DFT results

According to DFT (r2SCAN), monoclinic WScO4 (C2/m, No. 12) has an electronic part of the relative permittivity at the r²SCAN level of 5.76. At the r2SCAN+U level, Ni3O4 (Cmmm) shows an atomic volume of 9.9 Å³ per atom. According to DFT (PBE), cubic Pd3Y4Sb4 (P-43m, No. 215) has a heat of formation of -1.11 eV/atom. According to DFT (r2SCAN), orthorhombic Th2ONTe2 (Immm, No. 71) has a density of 8.73 g/cm³, an energy relative to competing phases of 35 meV per atom and a cohesive energy Ec of 6.29 eV/atom. At the hybrid DFT (HSE06) level, monoclinic lithium metavanadate (C2/m, No. 12) shows a theoretical energy gap of 4.55 eV. When LiVO3 (C2/c) is measured, the band gap is 3.1 eV (powder, 295 K, diffuse reflectance). According to DFT (PBEsol), hexagonal Ni3U2Si (P63/mmc, No. 194) has a net magnetic moment μ of 0.42 μB per atom. At the r2SCANh level, AgTaO3 (P4/mbm) shows an atomic volume of 12.1 Å³ per atom. When AgTaO3 (R3c) is measured, the volume is 12.10 Å³/atom (diffraction). At the DFT (PBE) level, rhombohedral Zn2Be15Sc2 (R-3m, No. 166) shows a modulus of rigidity (G) of 114 GPa and an E-modulus of 255 GPa. At the r2SCAN+rVV10 level, monoclinic SrCsSbSe4 (P21, No. 4) shows an atomic volume of 34.9 Å³ per atom. At the DFT (PBEsol) level, Ca2CuO3 (Immm) shows a theoretical minimum direct energy gap of 0.36 eV. According to DFT (PBEsol), cubic AlMnTi2 (F-43m, No. 216) has a heat of formation of -0.20 eV/atom. At the r2SCAN+U level, trigonal MoVCs2F6 (P-3m1, No. 164) shows a density of 4.54 g/cm³ and an energy relative to competing phases of 261 meV per atom.